Q: What does N12 give for Ag2 Cd1 O4 Si1 in #121?
A: The cell volume per atom is 14.0 Å3/atom.

Q: What does DFT (r2SCAN) give for Y2AgGe in Amm2 (on the lattice of Y2AgSi)?
A: The avg. NN distance rNN is 2.893 Å and the ⟨dNN⟩ (Ge site, 9-fold coordination) is 2.999 Å.

Q: What does DFT (r2SCAN) give for ordered W₁.₅Mo₃.₅Ta in #71?
A: The average distance between Ta and its 8 nearest neighbours is 2.759 Å.

Task: estimate the hybrid DFT (HSE06) result for alumina (Al₂O₃) in #160.
Answer: calculated Eg 6.04 eV
In experiments on Al2O3 (R-3c), the band gap is 8.8 eV.

Q: What does MACE-MPA-0 (machine-learned potential) give for Cd1 Mg1 Te7 Zn5 in #160?
A: The cell volume per atom is 31.4 Å3/atom.

Q: What does DFT (r2SCAN) give for In1 Se2 Y1 in #166?
A: The wavenumber of the lowest-lying optical phonon at the Brillouin zone centre (negative if imaginary) is 43.21 cm⁻¹.

Q: What does HSE06+D3(BJ) give for La4Ge2Br3Cl in Cm (remark: doubtful: it includes the strain energy of another functional's geometry)?
A: The E_form is -1.84 eV/atom.

Q: What does r²SCAN+D3(BJ) give for Hf2 Na2 O5 in #12 (+1.5% [100] uniaxial strain, lateral dimensions fixed)?
A: The average high-frequency dielectric constant is 2.890 and the zero-frequency electronic refractive index (directional average) is 1.700.

Q: What does LDA+U give for B2 LuZn in #221?
A: The cell volume per atom is 19.4 Å3/atom.
As measured, it has a volume of 21.27 Å³/atom (diffraction).

Q: What does hybrid DFT (HSE06) give for Cl2 Li4 O1 in #139?
A: The calculated Eg is 6.70 eV.

Q: What does PET-MAD-S 1.6 (machine-learned potential) give for F1 H2 Na3 in #164 (remark: without LO-TO splitting)?
A: The top zone-centre optical mode is 916 cm⁻¹.

Q: What does DSH give for I6 Pb2 Zn1 in #162?
A: The calculated Eg (direct) is 3.691 eV.

Task: estimate the OFR2 result for Au2 Mn1 in #139.
Answer: cell volume per atom 16.2 Å3/atom

Q: What does HSE06+D3(BJ) give for Nb1 S8 Ta2 V1 in #25?
A: The E_form is -1.25 eV/atom.

Task: estimate the hybrid DFT (HSE06) result for CuAgCdSiS2Te2 in C2.
Answer: calculated Eg (direct) 1.253 eV

Task: estimate the optPBE-vdW result for Ga6 La1 in #123.
Answer: cell volume per atom 21.3 Å3/atom

Task: estimate the DFT (PBEsol) result for Bi1 Ca1 Mg1 P1 Sr1 in #36.
Answer: E_form -0.94 eV/atom

Task: estimate the PET-MAD-S 1.6 (machine-learned potential) result for In2Ga3As4P in I-4m2.
Answer: wavenumber of the lowest-lying optical phonon at the Brillouin zone centre (negative if imaginary) 52.77 cm⁻¹, average lattice thermal conductivity at 300 K 20.40 W/mK, lattice thermal conductivity κ⊥ (normal to c) at 300 K 23.75 W/mK and average lattice thermal conductivity of the isotopically pure crystal at 300 K 20.60 W/mK

Task: estimate the DFT (r2SCAN) result for In3AlBi4 in P-43m.
Answer: ρ_calc 6.793 g/cc, avg. NN distance rNN 2.835 Å, lattice parameter along the a axis 6.658 Å and ⟨dNN⟩ (Bi site, 4-fold coordination) 2.884 Å

Q: What does DFT (r2SCAN) give for Cu1 Ga1 La1 in #44 (same cell size and shape as LaPdGa)?
A: The DOS near EF (about ±0.4 eV) is 0.539 states/eV per atom, the isotropically averaged Drude plasma energy is 2.515 eV and the orientationally averaged ρλ figure of merit is 30.91 10⁻¹⁶ Ω m².

Q: What does hybrid DFT (HSE06) give for mercuric chloride (HgCl₂) in #156 (same cell size and shape as HgBr₂)?
A: The calculated Eg is 3.32 eV.
In experiments on unstrained HgCl2 (Pnma), the band gap is 4.4 eV.

Task: estimate the DD-r²SCANH result for As4 Cd1 Ge2 Mg1 in #82 (at 2 GPa).
Answer: calculated Eg 1.30 eV

Task: estimate the HSE12s result for hcp Au in P63/mmc (+1% uniaxial strain along [11-20], other dimensions held) (remark: doubtful: the k-mesh, or the interpolation on it, may be too coarse).
Answer: strain energy per atom 0.668 meV/atom and σ (uniaxial, tension positive) 1.552 GPa

Task: estimate the rVV10 result for I6 Pt1 Se2 in #2.
Answer: E_form -0.39 eV/atom